crystal  space group  system  theory  remark  result  observed
BiCu₂O₄  P2/m  -  r2SCAN+U  -  compression modulus 48 GPa  -
TiNb₂  P2₁/m  (40-1) surface plane  r2SCAN+rVV10  -  vacuum work function 4.52 eV  -
Mn7Co  Im-3m  -  r²SCAN  -  compression modulus 89 GPa  -
NaCuO₂  C2/m  -  r2SCAN+U  -  net magnetic moment μ 0.00 μB per atom  -
Cu₂MoO₄  C2/c  temperature: 300  Boltzmann equation in PET-MAD, on a structure that the potential relaxed and DFT didn't  -  orientationally averaged κph at room temperature from the BTE with MLIP force constants 2.86 W m-1 K-1; lattice contribution to the thermal conductivity at room temperature, maximum over all directions (Boltzmann transport, machine-learnt potential) 5.70 W m-1 K-1; smallest principal value of the MLIP-based BTE lattice thermal conductivity tensor at room temperature 1.15 W m-1 K-1; ratio of maximum to minimum directional lattice thermal conductivity at room temperature from the Boltzmann transport equation with a machine learning interatomic potential 4.94; average isotopically pure lattice thermal conductivity at room temperature (BTE, machine-learning potential) 2.88 W m-1 K-1; average phonon linewidth-to-frequency ratio at room temperature from the Boltzmann transport equation with a machine-learned interatomic potential 4.11 %  -
CuZn2AlTe4  I-42m  -  r2SCAN+rVV10  -  modulus of elasticity in shear 26 GPa; Young's modulus 68 GPa  -
PbBiNiNbO₆  R3  -  r2SCAN+U  -  average volume per atom 12.9 Å^3/atom  -
Bi₂SbTe  R-3m  -  r2SCAN+rVV10, from the Fermi surface  -  mean plasma frequency 8.48 eV  -
KVCl6  I-4  -  a fit to the RPA's screening (on r2SCAN's bands)  -  screening parameter 1.19 Å⁻¹  -
behierite (TaBO₄)  -  -  Slack's formula on r2SCAN's elastic constants  -  lattice thermal conductivity at room temperature from the Slack model 29.2 W m-1 K-1  -
Li₆MoO₆  R-3  -  r²SCAN  -  formation enthalpy -2.21 eV atom⁻¹  -
Li₂SnSe₂Cl₂  R-3m  neutral selenium vacancy (VSe), Se-rich conditions  r²SCAN  -  energy of formation 1.44 eV  -
RuSi2  Cmce  -  Boltzmann equation in r2SCAN  -  r2SCAN BTE coherent share of κ_lat at room temperature 2.00 %; r2SCAN Boltzmann-transport lattice thermal conductivity anisotropy (highest/lowest direction) at room temperature 1.14; lattice thermal conductivity along the least conductive direction at room temperature (BTE, r2SCAN) 18.79 W m-1 K-1; mean relative phonon linewidth at room temperature (BTE, r2SCAN) 0.40 %; average lattice thermal conductivity at room temperature (r2SCAN) 19.9 W m-1 K-1  -
BaSrMg₂Zn₂P₄  P2₁/m  -  r2SCAN+rVV10  -  compression modulus 60 GPa  -
double perovskite Sr₂NiWO₆  I4/m  -  r2SCAN+U  -  theoretical smallest direct gap 3.52 eV  band gap 3.17 eV (powder, diffuse reflectance)
InGa3As4  I-42m  (102) surface  r2SCAN+rVV10  -  valence band maximum below the vacuum level 5.16 eV  -
NaCaAl₄Ge₃As  P3m1  temperature: 300  Boltzmann equation in PET-MAD, on a structure that the potential relaxed and DFT didn't  -  orientationally averaged κph at room temperature from the BTE with MLIP force constants 4.84 W m-1 K-1; lattice contribution to the thermal conductivity at room temperature, maximum over all directions (Boltzmann transport, machine-learnt potential) 6.62 W m-1 K-1; smallest principal value of the MLIP-based BTE lattice thermal conductivity tensor at room temperature 1.28 W m-1 K-1; ratio of maximum to minimum directional lattice thermal conductivity at room temperature from the Boltzmann transport equation with a machine learning interatomic potential 5.18; average isotopically pure lattice thermal conductivity at room temperature (BTE, machine-learning potential) 4.95 W m-1 K-1; average phonon linewidth-to-frequency ratio at room temperature from the Boltzmann transport equation with a machine-learned interatomic potential 1.22 %  -
In₃Br₄  Pm-3m  spin-unpolarized  r2SCAN+rVV10  -  average volume per atom 33.5 Å^3/atom  -
ordered In₀.₂₅Ga₀.₇₅S  P2₁/m  temperature: 300  r2SCAN+rVV10  -  phonon thermal conductivity κph in the direction where it is highest, from the Boltzmann equation with r2SCAN at room temperature 13.70 W m-1 K-1; isotopically pure average lattice thermal conductivity at room temperature (r2SCAN, BTE) 6.79 W m-1 K-1; relative weight of four-phonon processes in the scattering of heat-conducting phonons at room temperature (r2SCAN Boltzmann transport) 6.0 %; phonon MFP at 50% of cumulative κL at room temperature from the Boltzmann transport equation with r2SCAN 65.9 nm; a-axis lattice thermal conductivity at room temperature (r2SCAN, phonon BTE) 2.70 W m-1 K-1; r2SCAN lattice thermal conductivity κL in the b direction at room temperature from the phonon Boltzmann equation 13.70 W m-1 K-1  -
Nd2BeO4  P21/c  -  r²SCAN  -  modulus of elasticity in shear 71 GPa; Young's modulus 182 GPa  -
Ta8MoGa2Sn  P42/mmc  (001) surface  r²SCAN  -  specific surface energy 2.24 J/m²  -
Ga₂Al₃P₃Se₃  Pmc2₁  -  r2SCANh  -  formation enthalpy -0.79 eV atom⁻¹  -
Cs2RbInBiAs  Ima2  -  r2SCAN+rVV10  -  ρ 4.93 g/cc; energy relative to the most stable decomposition products 13 meV atom⁻¹; energy of cohesion 2.35 eV atom⁻¹  -
Ca₃Fe₇Si₆O₂₄  C2  -  r2SCAN+U, with HSE06's ε∞  -  static dielectric constant 16.4  -
Sc₃C₄  P4/mcc  -  r²SCAN  -  compression modulus 146 GPa  Sc3C4 (P4/mnc): bulk modulus 144 GPa
Ta₃Nb₃V₂Ir₈Ge₈  Pmm2  (100) surface plane  r²SCAN  -  specific surface energy 2.66 J/m²  -
CsLiBe₂I₃BrCl₂  P1  -  GW (G0W0@r2SCAN)  -  theoretical band gap 6.71 eV  -
Sn₃As₂  R-3m  -  r²SCAN  -  root-mean-square Fermi speed ⟨v_F²⟩^(1/2) 9.62 10⁵ m/s; unscreened plasma frequency along a 4.85 eV; plasma frequency along the b axis 4.85 eV; unscreened plasma frequency along c 5.76 eV  -
HgCd₂PoTe₂  P3m1  -  r2SCAN+rVV10  -  net magnetic moment μ 0.00 μB per atom  -
Tm₅S₇  C2/m  -  r²SCAN  -  root-mean-square Fermi speed ⟨v_F²⟩^(1/2) 6.31 10⁵ m/s; intermediate-to-minimum plasma frequency ratio 1.7  -
NdSi3O  P-3m1  -  r2SCAN+rVV10  4f moments left out  net magnetic moment μ 0.00 μB per atom  -
K₂MoO₄  C2/m  -  r2SCAN+rVV10  -  modulus of elasticity in shear 12 GPa; Young's modulus 31 GPa  -